Task: estimate the rMS-RPBEl result for CdS [P3121].
Answer: volume 23.1 Å³ per atom
In experiments on CdS (F-43m), the volume is 24.81 Å³/atom (diffraction).

Task: estimate the MS0 result for TiTa2Mo [F-43m].
Answer: volume 16.7 Å³ per atom

Q: What does HSE06+D3(BJ) give for 2H-NbS2 (uniaxial strain ∥ [11-20]: +2%)?
A: The volume is 17.9 Å³ per atom.

Task: estimate the DFT-PBEsol result for Sn3P4 [P-43m].
Answer: volume 24.2 Å³ per atom

Q: What does DFT (LDA) give for laitakarite (Bi4Se3) [R-3m]?
A: The volume is 29.0 Å³ per atom.
Experiment gives it a volume of 30.08 Å³/atom (diffraction).

Task: estimate the DFT-r2SCAN result for Rh6As3P [Fmm2].
Answer: volume 15.0 Å³ per atom

Task: estimate the PET-OMAD-S (machine-learned potential) result for YZn2Al3 [P6/mmm].
Answer: volume 17.7 Å³ per atom

Task: estimate the DFT-r2SCAN result for MoCu [Pmmn].
Answer: volume 13.9 Å³ per atom

Task: estimate the DFT-r2SCAN result for In2GeTe [I-42d] (+1.6% biaxial strain in the (001) plane).
Answer: volume 33.2 Å³ per atom

Q: What does DFT-r2SCAN give for InAl4PAs4 [R3m] (uniaxial strain ∥ [0001]: -0.75%)?
A: The volume is 23.3 Å³ per atom.

Task: estimate the DFT-HSE06 result for Zr4Mo4Al3Ga [Amm2].
Answer: volume 17.9 Å³ per atom

Task: estimate the DFT-r2SCAN result for BaLu2O4 [Fd-3m].
Answer: volume 16.7 Å³ per atom